Simulation summary

We ran revPBE+D3(BJ) on CsCl-type RbBr [#221] and found that its computed band gap is 4.2 eV. In the lab, RbBr (Fm-3m) shows an optical gap of 6.6 eV (lowest absorption peak).
When the Ce-Pd-Ga compound CePd2Ga2 [#129] (ε_biax = +1.5% in the (110) plane) is calculated with DFT-PBEsol (remark: doubtful: the average over energy may be far from the value at the Fermi level itself, and can even change the other way), the density of states within about 0.2 eV of the Fermi level is 1.608 states/eV per atom.
When scandium yttrium aluminum nitride (Sc3Y2Al3N8) [#8] is calculated with GLLB-SC, the mean electron mass is 0.56 electron masses.
We ran DFT-PBEsol on the Ni-Fe compound NiFe [#166] and found that its net moment is 1.6 μB per atom. When Fe0.5Ni0.5 (alloy, Fm-3m) is measured, the saturation moment per atom is 1.56 μB (single crystal, 300 K, disordered, volume magnetization).